## barium chromium oxide Ba3CrO5 (I4/mcm, tetragonal)
r2SCAN results
average volume per atom: 17.3 Å3/atom

## MgZnSi2Sb4 (I-4), neutral Si vacancy, Si-rich
r2SCAN results
energy of formation: 1.21 eV

## intermetallic Sr2Ag6In (P-3m1, trigonal)
r2SCAN results
magnetic moment: 0.00 μ_B/atom

## HgCu2GeSeS3 (Cm, monoclinic)
r2SCAN+rVV10 results
mass density: 5.86 g cm⁻³
energy above the convex hull of competing phases: 26 meV atom⁻¹
atomisation energy per atom: 3.47 eV atom⁻¹

## columbite-type zinc metavanadate
r2SCAN+rVV10 results
incompressibility: 170 GPa
experimental value: ZnV2O6 (monoclinic ambient phase, C2/m): bulk modulus = 129 GPa (300 K, high-pressure synchrotron powder XRD)

## intermetallic Zr3TaZn8 (R3m, rhombohedral)
r2SCAN results
shear elastic modulus: 78 GPa
elastic modulus (E): 195 GPa

## NiV2O6 (P-1)
r2SCAN results
formation energy per atom: -2.24 eV atom⁻¹

## thorium palladium silicide ThPdSi (I4_1md, tetragonal)
r2SCAN results
incompressibility: 131 GPa

## titanium osmium sulfide Ti15OsS32 (Cm, monoclinic)
HSE06 results
calculated VBM–CBM gap: 0.38 eV

## CaTi2N3 (Immm), (001) surface
r2SCAN results
surface energy γ: 1.50 J/m^2

## scandium nickel germanide ScNi2Ge3 (I4/mmm, tetragonal), (114) face, without spin polarization
r2SCAN results
work function: 4.36 eV

## lithium copper cobalt oxide Li2CuCo2O6 (C2/m, monoclinic)
r2SCAN results
mass density: 4.94 g cm⁻³
energy above the convex hull of competing phases: 42 meV atom⁻¹
atomisation energy per atom: 4.44 eV atom⁻¹
electronic DOS g(EF): 0.16 per eV per atom